Simulation summary

We ran GGA-PBEsol on BiAsO₄ (Pbcn) and found that its εs is 38.4.

When KLiZrF₆ (P312) is calculated with GGA-PBEsol, the εs is 6.3.

We ran r²SCAN on NaNCO (R-3) (with the lattice vectors of AgNCO) and found that its εs is 3.6.

We ran GGA-PBEsol on BeCd₄S₅ (I-4m2) (remark: doubtful) and found that its εs is 9.9.

We ran r²SCAN+D3(BJ)-ATM on alpha-cristobalite GeO₂ (P4₁2₁2) ((110) plane strained biaxially by +1%) and found that its εs is 5.4. As measured, unstrained GeO2 (phase not stated) has a static permittivity of 7.44 (in the basal plane, 298 K, infrared).

We ran r²SCAN on NaLi2N9 (C2/m) and found that its εs is 8.5.

When Na₂HgSe₂ (I4/mmm) ((001) plane strained biaxially by -1.6%) is calculated with r²SCAN, the εs is 6.9.

When LiMgH₃ (R3c) (shear strain of +0.75% between the [11-20] and [1-100] directions) is calculated with r²SCAN, the εs is 10.1.

When Li₂O (Pnma) (uniaxial strain ε = +1% along [010]) is calculated with GGA-PBEsol, the εs is 14.2. Measurements on unstrained Li2O (Fm-3m) find a static permittivity of 8.1 (single crystal, 298 K).

We ran PBEsol+U on Mg₂CdZnTe₄ (P-42m) and found that its εs is 9.6.

When ZnIn₂SiO₆ (R3) is calculated with GGA-PBEsol, the εs is 16.0.

We ran GGA-PBEsol on AuAlS₂ (P6₃/mmc) and found that its εs is 10.6.

We ran GGA-PBEsol on ZnHgO₂ (C2/c) ((001) plane strained biaxially by -3%) (remark: doubtful) and found that its εs is 14.6.

When NaLiSe (F-43m) is calculated with GGA-PBEsol, the εs is 8.2.

When In6WO12 (R-3) (-1.2% uniaxial strain along [0001]) is calculated with GGA-PBEsol, the εs is 40.1.

We ran GGA-PBEsol on 1:2 ordered perovskite Ba₃CaTa₂O₉ and found that its εs is 73.0. In the lab, it shows a static permittivity of 30 (perovskite, ceramic, microwave, 7 GHz).

We ran GGA-PBEsol on HfSnS₄ (I-4) and found that its εs is 9.3.

When K₆Au₄BrCl (I4/mmm) is calculated with r²SCAN (remark: doubtful), the εs is 8.8.

When CaO₂ (Pna2₁) ((001) plane strained biaxially by -2%) is calculated with r²SCAN, the εs is 8.7.

We ran GGA-PBEsol on GaAl₂N₃ (I-4m2) (uniaxial strain ε = -1.5% along [001]) and found that its εs is 9.0.

When Al₄TiSnO₁₀ (Amm2) is calculated with GGA-PBEsol, the εs is 14.5.

We ran r²SCAN on orthorhombic MgSiN₂ (uniaxial strain ε = -2.4% along [100]) and found that its εs is 8.3. In the lab, unstrained MgSiN2 (Pna21) shows a static permittivity of 9.5 (powder).

When SrNbNO₂ (P4mm) is calculated with GGA-PBEsol, the εs is 35.1.

We ran SG4 on NaCa₄B₃N₆ (Im-3m) and found that its εs is 16.2.

We ran r²SCAN on CsNaBr2 (R-3m) (at 3 GPa) and found that its εs is 5.0.

We ran GGA-PBEsol on Zn₄AsPN₆ (Cm) and found that its εs is 11.1.

When Na₂Li₂CaP₂ (R-3m) is calculated with GGA-PBEsol, the εs is 15.9.

When In₂Al₃N₅ (R3m) (at 20 GPa) is calculated with r²SCAN, the εs is 8.7.

We ran GGA-PBEsol on CaNbSbO₆ (Cm) and found that its εs is 13.8.

When InGa₄Al₂P₇ (R3m) is calculated with GGA-PBEsol (remark: doubtful), the εs is 12.3.

When GaAl₃BP₅ (R3m) is calculated with GGA-PBEsol (remark: doubtful), the εs is 11.3.

When BaSnO₃ (R-3c) (with the lattice vectors of PbSnO₃) is calculated with GGA-PBEsol, the εs is 19.2. In experiments on unstrained BaSnO3 (perovskite, Pm-3m), the static permittivity is 17.